Simulation summary

According to r2SCAN meta-GGA, a random alloy of Cu0.467Pd0.533RhO2 [R-3m] has a heat of formation of -0.7 eV/atom.

At the r2SCAN+U level, the random-alloy phase of Ta₂V₀.₇₅Mg₀.₂₅O₆ [P4₂/mnm] shows a heat of formation of -3.1 eV/atom.

According to r2SCAN+U, the random-alloy phase of Ni₂.₁₆₇Zn₀.₈₃₃V₂O₈ [Cmce] has a heat of formation of -1.9 eV/atom.

According to r2SCAN meta-GGA, the random-alloy phase of (CuₓAg₁₋ₓ)₂O (x = 0.25) [Pn3̄m] has a heat of formation of -0.2 eV/atom.

According to r2SCAN meta-GGA, tetragonal SnFeCu₂Se₄ [I4̄2m] has a heat of formation of -0.4 eV/atom. When SnFeCu2Se4 (I-42m) is measured, the formation enthalpy is -254 kJ/mol (298.15 K, calorimetry of direct synthesis from the elements).

According to r2SCAN+U+rVV10, Ni(OH)F [R3m] has a heat of formation of -1.6 eV/atom.

According to r2SCAN meta-GGA, orthorhombic NiNbP₂ [Pnma] has a heat of formation of -0.8 eV/atom.

According to r2SCAN meta-GGA, hexagonal RuHfP [P6̄2m] has a heat of formation of -1.1 eV/atom.